{"formula": "hexagonal Ag1 Ru3 S3", "sg": "No. 176", "case": "constrained to the Mo3AgS3 lattice", "xc": "SCAN", "calculated band gap [eV]": 0.00}
{"formula": "orthorhombic Ge1 Sc2 Se1 Te3", "sg": "No. 44", "xc": "TPSS", "calculated band gap [eV]": 0.33}
{"formula": "ordered GaTe0.5Se0.5", "case": "2D sheet", "xc": "PBE", "calculated band gap [eV]": 1.21}
{"formula": "TaNbRu2Co2", "sg": "Imm2", "case": "-1.5% uniaxial strain along [010], other dimensions held", "xc": "r2SCAN", "calculated band gap [eV]": 0.00}
{"formula": "La2Ti2O7 pyrochlore", "case": "+3% biaxial (110) strain at constant perpendicular cell length", "xc": "LDA", "calculated band gap [eV]": 2.63, "experiment": "unstrained La2Ti2O7 (monoclinic perovskite, P21): band gap = 3.8 eV"}
{"formula": "monoclinic Li1 Mo1 O8 P2", "sg": "No. 14", "xc": "PBEsol", "remark": "doubtful: the gap is so narrow that the bands may be crossed or inverted", "calculated band gap [eV]": 0.13}
{"formula": "trigonal ordered In0.5Ga0.5As", "sg": "No. 156", "case": "+1.6% biaxial (0001) strain at constant perpendicular cell length", "xc": "PBEsol+D3", "calculated band gap [eV]": 0.00, "experiment": "In0.5Ga0.5As (alloy, F-43m): band gap = 0.72 eV (polycrystal, 300 K, direct, n = 5e16 to 2.5e18 cm-3, photoconductivity)"}
{"formula": "CdZnSeTe", "sg": "Pm", "case": "+1% biaxial strain in the (001) plane", "xc": "PBE", "calculated band gap [eV]": 0.55}
{"formula": "TaNbSe3Te", "sg": "P3m1", "xc": "LDA", "calculated band gap [eV]": 0.00}
{"formula": "tetragonal PbTiO3", "sg": "P4mm", "case": "at 2.5 GPa", "xc": "GW (G₀W₀@LDA)", "calculated band gap [eV]": 3.08}
{"formula": "anatase-type ZrO2", "sg": "No. 141", "xc": "GW (G₀W₀@PBEsol)", "calculated band gap [eV]": 5.80, "experiment": "ZrO2 (phase not stated): band gap = 5.8 eV"}
{"formula": "tetragonal Be1 O4 Te1", "sg": "No. 82", "xc": "GW (G₀W₀@PBE)", "calculated band gap [eV]": 5.33}
{"formula": "monoclinic Cd1 Hg1 S4 Zn2", "sg": "No. 8", "case": "under an applied pressure of 1.5 GPa", "xc": "vdW-DF", "calculated band gap [eV]": 0.92}
{"formula": "monoclinic Li2 Nb1 O6 Ta1", "sg": "No. 5", "case": "ε_[010] = -0.5%, uniaxial", "xc": "HSE06@PBE", "calculated band gap [eV]": 5.79}
{"formula": "rhombohedral Al2 N1 P1", "sg": "No. 160", "case": "ε = +1% along [11-20], all other strain components zero", "xc": "PBE+D3", "calculated band gap [eV]": 0.00}
{"formula": "rhombohedral Ba1 O6 Sr1 Zr2", "sg": "No. 160", "xc": "PBE", "calculated band gap [eV]": 3.28}
{"formula": "orthorhombic B2 Fe1 Ni1", "sg": "No. 26", "case": "(001) in-plane biaxial strain of +0.75%", "xc": "PBEsol", "calculated band gap [eV]": 0.00}
{"formula": "cubic perovskite KPbBr3", "sg": "No. 221", "xc": "GW (G₀W₀@PBE)", "calculated band gap [eV]": 2.47}
{"formula": "trigonal Hf1 S1 Se1", "sg": "No. 156", "case": "ε_[11-20] = -1%, uniaxial", "xc": "GW (G₀W₀@PBE)", "calculated band gap [eV]": 1.15}
{"formula": "S2 Zr1", "case": "2D sheet", "xc": "MS2", "calculated band gap [eV]": 1.54}
{"formula": "tetragonal Cu2 Pb1 S2", "sg": "No. 139", "xc": "PBE0", "calculated band gap [eV]": 1.60}
{"formula": "monoclinic B2 Ga2 N3 P1", "sg": "No. 8", "xc": "RPBE", "calculated band gap [eV]": 1.18}
{"formula": "cubic Ce1 Cs3 F6", "sg": "No. 225", "xc": "PBE", "calculated band gap [eV]": 0.17}
{"formula": "2H-CdI2", "xc": "LDA (VWN)", "calculated band gap [eV]": 1.97, "experiment": "band gap = 3.48 eV (an indirect gap, at 77 K, by optical absorption, on a single crystal)"}